## CuAg7O4 (space group R-3m), -2% biaxial strain in the (10-10) plane
BLYP+D3(BJ) results
atomic volume: 17.3 Å³ per atom

## ThCr2Si2-type BaPd2As2, I4/mmm starting geometry
PBE results
atomic volume: 22.0 Å³ per atom

## cubic Cu1 Mg3 O4 (space group Pm-3m, cubic)
PBEsol results
atomic volume: 9.3 Å³ per atom

## tetragonal Fe1 Mn1 Ni9 Pt1 (space group P4mm, tetragonal)
SCAN results
atomic volume: 11.1 Å³ per atom

## tetragonal Co1 Ni1 (space group P4/mmm, tetragonal), biaxially strained by -0.75% in the (001) plane
MACE-MPA-0 (machine-learned potential) results
atomic volume: 10.8 Å³ per atom

## SrC2-I, uniaxially strained by +3% along [110]
PBE results
atomic volume: 19.7 Å³ per atom
observed: unstrained SrC2 (I4/mmm): volume = 19.09 Å³/atom (diffraction)

## MnFe2O3 (space group Cmmm)
PBE+U results
atomic volume: 10.9 Å³ per atom

## rhombohedral La4 O12 Ti3 (space group R-3, rhombohedral)
CHGNet 0.3.0+D3(BJ) (machine-learned potential) results
atomic volume: 12.2 Å³ per atom
observed: volume = 12.33 Å³/atom (diffraction)

## tetragonal Co4 Fe7 Ni3 (space group P4/mmm, tetragonal), uniaxially strained by -1.5% along [001]
EAM (force field) results
atomic volume: 11.4 Å³ per atom

## rhombohedral Hg1 La1 Te2 (space group R-3m, rhombohedral)
PBE results
atomic volume: 35.8 Å³ per atom

## zinc-blende FeN (space group F-43m), +1.2% biaxial strain in the (001) plane
PBEsol results
atomic volume: 9.2 Å³ per atom
observed: unstrained FeN (F-43m): volume = 9.99 Å³/atom (diffraction)

## orthorhombic Mo1 O6 W1 (space group Pmm2, orthorhombic), biaxially strained by +1% in the (010) plane
PBE results
atomic volume: 14.7 Å³ per atom